First-principles data

[HSE06] cubic perovskite potassium trifluoroberyllate: ΔH_f = -2.93 eV/atom
[PBE0] rubidium hexafluorobismuthate [Fm-3m]: ΔH_f = -2.28 eV/atom
[r2SCANh] Lu3Sb5O12 [I-43m]: ΔH_f = -2.39 eV/atom
[r2SCAN] Y4In2O [I4/mmm]: ΔH_f = -1.30 eV/atom
[HSE06] LuBiWO6 [C2/m]: ΔH_f = -2.32 eV/atom
[r2SCAN] RbTaWO6 [Imma]: ΔH_f = -2.69 eV/atom
[r2SCAN] MnCrVSe3 [Cc]: ΔH_f = -0.86 eV/atom
[r2SCAN] TiIrSi [Pnma]: ΔH_f = -1.07 eV/atom
[vdW-DF-cx] NaCl-type thallium bromide: ΔH_f = -0.80 eV/atom; vs lab value: TlBr (Pm-3m): formation enthalpy = -173.2 kJ/mol (298.15 K)
[r2SCAN+U+rVV10] MnC2O5 [Fd-3m]: ΔH_f = -1.46 eV/atom
[r2SCAN] Ba5NiSn2 [Fmmm]: ΔH_f = -0.46 eV/atom
[r2SCAN+rVV10] lead(II) oxide [Ibam]: ΔH_f = -1.26 eV/atom; vs lab value: PbO (red, II, P4/nmm): formation enthalpy = -52.4 kcal/mol
[PBE] BaAl2 [P4/nmm]: ΔH_f = -0.26 eV/atom
[HSE06] Sr2PtTiO5 [Pmm2]: ΔH_f = -2.55 eV/atom
[r2SCAN] potassium trisulfide [Cmc2_1]: ΔH_f = -0.95 eV/atom; vs lab value: formation enthalpy = -467.3 kJ/mol, or -0.9687 eV/atom (powder, 298.15 K, National Bureau of Standards selected value from evaluated thermochemical measurements)
[r2SCAN] Cs2AgIrF6 [Fm-3m]: ΔH_f = -2.17 eV/atom
[r2SCAN] CuTa3Se6 [P-62m]: ΔH_f = -0.77 eV/atom
[r2SCAN] hafnium nitride [P6_3/mmc]: ΔH_f = -1.92 eV/atom; vs lab value: HfN (cubic, Fm-3m): formation enthalpy = -1.912 eV/atom (298 K)
[r2SCAN+rVV10] Mg3CdTe4 [P-43m]: ΔH_f = -0.90 eV/atom
[r2SCAN] CsKCoO3 [Ama2]: ΔH_f = -1.46 eV/atom
[PBE] AgCl3 [P-6m2]: ΔH_f = -0.24 eV/atom
[PBEsol] MnRhPtZn [P4mm]: ΔH_f = -0.34 eV/atom
[r2SCAN] CaIrSb [Pnma]: ΔH_f = -0.76 eV/atom
[r2SCAN] YScF6 [Fm-3m]: ΔH_f = -4.32 eV/atom